formula; symmetry; system; theory; calculated electronic band gap [eV]; lab value
Sc3BiSe4Te2; Cm; -; r2SCAN0; 2.4; -
thallium lithium copper bromide TlLiCu2Br4; I222, No. 23; -; r²SCAN; 2.6; -
Ga3AlBP5; Imm2, No. 44; -; HSE06; 1.5; -
gold magnesium gallium oxide AuMg2GaO4; I-42m, No. 121; -; LDA; 0.0; -
In2GeO; I-42d, No. 122; -; HSE06; 0.0; -
ordered MgSe0.5Te0.5; R-3m, No. 166; -; B3PW91; 1.6; -
Ta3PtN; Pm-3m; on the lattice of V3PtN; GGA-PBEsol; 0.0; -
Sc3In3Al2N8; P2/m; -; CAM-B3LYP; 6.1; -
V3Re intermetallic; P4/mmm, No. 123; -; LDA+SOC; 0.0; V3Re (A15, Pm-3n): band gap 0 eV (a metal, no gap)
Mg2NF; R-3m, No. 166; -; DD-r2SCANH; 3.0; -
Sr2OTe; P4/nmm; -; CAM-B3LYP; 5.6; -
Fr2NbSeI3Cl2; Cm, No. 8; -; MN15-L; 1.1; -
CoSbS; P2_13, No. 198; -; GGA-PBEsol; 0.5; CoSbS (Pbca): band gap 0.62 eV (single crystal, 10 K, absorption edge in optical conductivity)
SrAl2Sb2; R-3m; -; OFR2; 0.2; -
HfMoV4 intermetallic; F-43m, No. 216; -; HSE06; 0.0; -
HfSn2S5Se; Cm, No. 8; -; r2SCANh; 1.4; -